{"compound": "Hg6SSe2Te3", "space_group": "P3m1", "method": "r2SCAN", "mean atomic volume [Å3/atom]": 31.9}
{"compound": "AuCuSb", "space_group": "F-43m", "method": "MS-B86bl", "mean atomic volume [Å3/atom]": 20.2}
{"compound": "RbAlBiH", "space_group": "P3m1", "method": "MACE-MPA-0 (machine-learned potential)", "mean atomic volume [Å3/atom]": 28.8}
{"compound": "ordered Mg0.25Cd0.5Hg0.25Se", "space_group": "I-42m", "system": "ε_biax = +1.2% in the (001) plane", "method": "HSE06", "mean atomic volume [Å3/atom]": 28.6}
{"compound": "CdZnSnSe4", "space_group": "I-4", "system": "ε_biax = +2% in the (001) plane", "method": "mBEEF", "mean atomic volume [Å3/atom]": 29.0}
{"compound": "Ag2ZnPbS4", "space_group": "I-4", "system": "-0.5% biaxial strain in the (001) plane", "method": "PET-OMat-S (machine-learned potential)", "mean atomic volume [Å3/atom]": 24.3}
{"compound": "InGaO3 II", "system": "-2.25% uniaxial strain parallel to [11-20]", "method": "PBEsol", "mean atomic volume [Å3/atom]": 11.5, "expt.": "unstrained InGaO3 (P63/mmc): volume = 11.42 Å³/atom (diffraction)"}
{"compound": "In4Ga2N5As", "space_group": "P3m1", "method": "r2SCAN", "mean atomic volume [Å3/atom]": 15.8}
{"compound": "3R-InSe", "system": "at 3 GPa", "method": "r²SCAN+D4", "mean atomic volume [Å3/atom]": 27.3}
{"compound": "YRhAuAg", "space_group": "Pmmm", "method": "PBEsol", "mean atomic volume [Å3/atom]": 17.6}
{"compound": "ordered Cs0.75K0.25H", "space_group": "Cmmm", "method": "HSEsol", "mean atomic volume [Å3/atom]": 28.7}
{"compound": "InGaZnO4", "space_group": "R3m", "system": "at 16 GPa", "method": "r2SCAN", "mean atomic volume [Å3/atom]": 10.9}
{"compound": "Rh3Sn", "space_group": "P6_3/mmc", "method": "WC", "mean atomic volume [Å3/atom]": 15.1}
{"compound": "HgTe", "space_group": "F-43m", "method": "SOGGA", "mean atomic volume [Å3/atom]": 34.1, "expt.": "volume = 33.85 Å³/atom (diffraction)"}
{"compound": "HfAgGa", "space_group": "P-6m2", "method": "mBEEF", "mean atomic volume [Å3/atom]": 17.4}
{"compound": "TiAgF6", "space_group": "P-1", "system": "+0.5% biaxial strain in the (001) plane", "method": "r2SCAN", "mean atomic volume [Å3/atom]": 13.9, "expt.": "unstrained TiAgF6 (P-1): volume = 14.10 Å³/atom (diffraction)"}
{"compound": "ordered Ge0.25Si0.75", "space_group": "P3m1", "system": "at 8 GPa", "method": "PET-MAD-S 1.6 (machine-learned potential)", "mean atomic volume [Å3/atom]": 19.2}
{"compound": "In3B2P2As3", "space_group": "R3m", "method": "MACE-MPA-0 (machine-learned potential)", "mean atomic volume [Å3/atom]": 22.2}
{"compound": "Sc2ZnAl3", "space_group": "R-3m", "method": "HSE06", "mean atomic volume [Å3/atom]": 17.8}
{"compound": "ordered In0.5Al0.25Ga0.25P0.5Sb0.5", "space_group": "Cm", "system": "ε_biax = -0.8% in the (010) plane", "method": "PET-MAD-S 1.6 (machine-learned potential)", "mean atomic volume [Å3/atom]": 26.8}
{"compound": "Cr3N", "space_group": "P6322", "method": "HSE06", "mean atomic volume [Å3/atom]": 9.7}
{"compound": "PbSi2CGe2", "space_group": "P3m1", "system": "+3% biaxial strain in the (11-20) plane", "method": "HISS", "mean atomic volume [Å3/atom]": 20.8}
{"compound": "wurtzite Si0.5Ge0.5", "method": "Tersoff (force field)", "mean atomic volume [Å3/atom]": 21.3}
{"compound": "W3Ag", "space_group": "Pm-3m", "method": "r2SCAN", "mean atomic volume [Å3/atom]": 15.9}